Computed values

| compound | space group | case | functional | remark | result | expt. |
|---|---|---|---|---|---|---|
| NbWSe2Te2 | P-6m2 | - | optB88-vdW | - | cell volume per atom 24.9 Å³ per atom | - |
| Br6 Rb2 Zr1 | Fm-3m | - | hybrid DFT (HSE06) | - | cell volume per atom 36.2 Å³ per atom | - |
| Cs2 Pt1 S1 Se1 | Imm2 | - | DSH | - | calculated Eg 3.05 eV | - |
| ordered In0.5Al0.5Sb | R3m | - | hybrid DFT (HSE06) | - | cell volume per atom 32.1 Å³ per atom | - |
| Hf1 S6 Ti1 Zr1 | P3m1 | -1.5% strain applied along the [11-20] axis | r2SCAN+D3(BJ) | - | lowest zone-centre optic mode frequency (negative when imaginary) 23.21 cm-1 | - |
| Br1 I5 K1 Na2 Y1 | P1 | lattice parameters set to Na2YAgI5Br values | DFT (r2SCAN) | - | lowest zone-centre optic mode frequency (negative when imaginary) 33.75 cm-1 | - |
| Al3 Co1 Pt2 Ti3 | P-62m | - | DFT (LDA) | - | cell volume per atom 14.5 Å³ per atom | - |
| Au2 Mg1 Pd3 | P-3m1 | - | DFT (r2SCAN) | - | crystallographic density Dx 12.73 g/cm^3; average nearest-neighbor distance 2.728 Å; lattice parameter a 4.499 Å; lattice parameter c 5.485 Å; ⟨dNN⟩ (Au site, 8-fold coordination) 2.756 Å | - |
| Al2 Ca1 P2 | R-3m | - | DFT (r2SCAN) | - | crystallographic density Dx 2.425 g/cm^3; average nearest-neighbor distance 2.528 Å; lattice parameter a 3.841 Å; lattice parameter c 25.09 Å; ⟨dNN⟩ (P site, 3-fold coordination) 2.429 Å | - |
| Sr6S5Se | C2/m | +1.5% biaxial strain in the (001) plane | DSH | - | calculated smallest direct gap 4.686 eV | - |
| S6 Sn1 Ti1 Zr1 | P3m1 | - | r2SCAN+D3(BJ) | - | lowest zone-centre optic mode frequency (negative when imaginary) 24.10 cm-1 | - |
| AlB2As3 | I-4m2 | at 7.5 GPa | DFT (r2SCAN) | without LO-TO splitting | maximum zone-center phonon frequency (no LO-TO splitting) 698 cm-1 | - |
| Al1 B2 P2 Sb1 | P3m1 | - | PET-OMat-S (machine-learned potential) | - | cell volume per atom 17.0 Å³ per atom | - |
| delafossite copper aluminum oxide | R-3m | +3% equibiaxial strain in (10-10) | PET-OMat-S+D3(BJ) (machine-learned potential) | - | strain energy 24.70 meV/atom; avg. in-plane stress (+ = tension) 12.43 GPa | - |
| Ir5 Ru3 | P4/mmm | - | r2SCAN+rVV10 | - | cell volume per atom 13.8 Å³ per atom | - |
| ordered Ga0.4Al0.6P | R3m | - | rev-vdW-DF2 | - | calculated smallest direct gap 1.943 eV | - |
| Cu1 Si1 Sr1 | P4/nmm | - | hybrid DFT (HSE06) | - | cell volume per atom 21.9 Å³ per atom | - |
| Ru3 Ta1 | P6_3/mmc | - | DFT-PBEsol | - | lowest zone-centre optic mode frequency (negative when imaginary) 49.92 cm-1 | - |
| In2SSe2 | R-3m | - | rMGGAC | doubtful | directionally averaged hole effective mass (harmonic mean) 0.406 mₑ | - |
| Ga1 In4 Sc6 Sn1 | I4/mmm | - | DFT (r2SCAN) | - | E_f -0.56 eV/atom | - |
| In1 N1 Ti2 | R-3m | lattice parameters set to Hf2InN values | PBEsol+DMFT | - | largest screened d-shell local moment in the paramagnetic phase 0.166 Bohr magnetons; largest instantaneous d-shell magnetic moment 1.568 Bohr magnetons; quasi-particle mass in units of the bare band mass 1.255 | - |
| aluminum phosphate | F-43m | lattice parameters set to AlVO4 values | HSE06+BSE | - | binding energy E_bind of the lowest momentum-direct exciton 1.627 eV; refractive index at 589 nm including excitonic effects 1.522 | unstrained AlPO4 (berlinite, P3121): refractive index = 1.524 (at 589 nm) |
| spinel silicon nitride | - | +2% equibiaxial strain in (111) | DFT-PBEsol | - | cell volume per atom 8.6 Å³ per atom | unstrained Si3N4 (P63/m): volume = 10.39 Å³/atom (150 K, diffraction) |
| Ag1 Au1 | Fd-3m | - | DFT (r2SCAN) | - | λep 0.196; electron mean free path λ (300 K) 30.88 nm | - |
| yttrium monocarbide | Cmcm | lattice parameters set to YB values | HSE03 | - | calculated Eg 0.00 eV | - |
| Pb4 S1 Se4 Zn1 | R3m | - | PBE0 | - | calculated Eg 1.86 eV | - |
| Cs1 Sc1 Te2 | C2/c | - | DFT (r2SCAN) | - | crystallographic density Dx 3.878 g/cm^3; average nearest-neighbor distance 3.108 Å; lattice parameter a 8.620 Å; cell parameter along the b axis 13.53 Å; lattice parameter c 7.008 Å; β (conventional cell) 114.8 degrees | - |
| Sn2PtSe3S3 | P1 | - | DFT (r2SCAN) | - | calculated Eg 1.34 eV | - |
| Ag1 Al1 Cu1 | P-6m2 | - | SevenNet-0 (machine-learned potential) | - | C44 14.38 GPa; ν (Hill average) 0.405; longitudinal wave speed cL in a polycrystal 4.412 km/s; isotropic aggregate VS 1.764 km/s; Debye temperature (elastic) 240.4 K | - |
| Mn1 P1 Pd5 | P4/mmm | lattice parameters set to MnNi5P values | PBEsol+DMFT | - | calculated Eg 0.00 eV | - |
| MoWGe2Si2 | Cmmm | - | MS-PBEl | - | density of states within about 0.2 eV of the Fermi energy 0.122 states/eV per atom | - |
| Bi1 Br2 Ca1 Cl1 Pb2 | P4/mmm | - | PET-OMAD-S (machine-learned potential) | - | GH 11.55 GPa; E_VRH 30.95 GPa; C11 67.12 GPa; C12 22.28 GPa; C13 11.18 GPa; C33 67.13 GPa | - |